HSE predicts that RbICl (space group P1) (on the lattice of KICl) has a calculated bandgap energy of 2.9 eV.

GGA-PBEsol gives In2Ga2AlAs3P2 (space group Cm) a formation energy per atom of -0.3 eV per atom.

HSE12 gives Nb2AlC (space group R3m, #160) a calculated bandgap energy of 0.0 eV. In experiments on Nb2AlC (MAX phase, P63/mmc), the band gap is 0 eV (a metal, no gap).

PET-OMat-S (machine-learned potential) predicts that Pt4Ni3PdSi4 (space group I-42m, #121) has a Voigt–Reuss–Hill shear modulus of 52.08 GPa, a Young's modulus (Voigt–Reuss–Hill average) of 143.9 GPa, a highest phonon frequency at q = 0 for the cell used in the calculation of 437.2 1/cm, a ΔE_mix vs. P4/nmm PtNiSi and P4/nmm PtPdSi of 13.02 meV per atom, a Poisson's ratio from the Hill-averaged bulk and shear moduli of 0.381 and a longitudinal wave velocity of the polycrystalline aggregate of 4.729 km/s.

GLLB-SC predicts that CaZn2S2Te (space group P3m1, #156) has a direction-averaged hole mass m_h (harmonic mean) of 0.330 mₑ.

HSE predicts that NiSn (space group P6_3/mmc, #194) has a volume per atom of 17 Å^3/atom. When it is measured, the volume is 18.18 Å³/atom (diffraction).

GGA-PBEsol predicts that calcium indate (space group P2_1/m, #11) has an average high-frequency dielectric constant of 4.195 and an orientationally averaged refractive index in the long-wavelength limit of 2.048.

LDA gives VMoIrRh (space group Pmmm, #47) a calculated bandgap energy of 0.0 eV.

WC gives rubidium hexafluorobromate(V) (space group R-3m, #166) (biaxial ε_∥ = -1.5%, (10-10) plane) a calculated E_g (direct) of 3.643 eV.

r²SCAN gives Sn2Si3Ge5 (space group R3m, #160) (sheared by +2.25% between the [0001] and [1-100] axes) (remark: without LO-TO splitting) a top zone-centre optical mode of 393 1/cm.

LAK predicts that CuIn3P2Se2 (space group P-4m2, #115) has a direction-averaged hole mass m_h (harmonic mean) of 0.316 mₑ.

r²SCAN gives hafnium dioxide (space group P4_2/nmc, #137) (at 7.5 GPa) (remark: without LO-TO splitting) a top zone-centre optical mode of 707 1/cm. Experiment gives HfO2 (P21/c) at ambient pressure a highest zone-centre phonon of 773 cm⁻¹ (Raman scattering).

rSCAN predicts that ZrTi2Ni3Si3 (space group P3m1, #156) (remark: doubtful: it includes the strain energy of another functional's geometry) has a formation energy per atom of -0.8 eV per atom.

GGA-PBEsol gives strontium orthogermanate (space group P2_1/m, #11) a calculated E_g (direct) of 3.666 eV.

SevenNet-0 (machine-learned potential) predicts that Zr6Cr3Ir2Au (space group Cmmm, #65) has a lowest zone-center optical phonon frequency (negative if imaginary) of 32.61 1/cm.

r²SCAN predicts that GeSi8C (space group R3m) (+1.5% biaxial strain in the (10-10) plane) has a unit-cell edge length c of 46.62 angstrom, a calculated density of 2.728 g cm⁻³, a ⟨d_NN⟩ of 2.228 angstrom, a min. Si–1NN distance of 1.925 angstrom, a longest Si bond length in the first coordination shell of 2.421 angstrom and an out-of-plane strain normal to (10-10) of -0.840 %.

GGA-PBEsol predicts that MnPtH6 (space group R-3, #148) has a net spin moment of 0.0 μB/atom.

AM05 predicts that BeCdSn2Sb4 (space group I-42m, #121) has a calculated bandgap energy of 0.0 eV.

GGA-PBEsol gives GaGeAs (space group R-3m) a K_0 of 66 GPa.

r²SCAN predicts that Ru4GeSi3 (space group R3, #146) (at 8 GPa) has a relative volume change of -3.379 %.

r²SCAN predicts that BaPbS2 (space group Pm, #6) has a formation energy per atom of -1.6 eV per atom.

GGA-PBEsol gives SrCaNBr (space group P6_3mc, #186) (remark: doubtful: two programs disagree under PBEsol) a birefringence n_∥ − n_⊥ relative to the optic axis of -0.043.

HSE03 gives Pb3SrO4 (space group Pm-3m, #221) a volume per atom of 18 Å^3/atom.

SevenNet-l3i5 (machine-learned potential) predicts that MoGeSi (space group F222, #22) has a formation energy per atom of -0.3 eV per atom.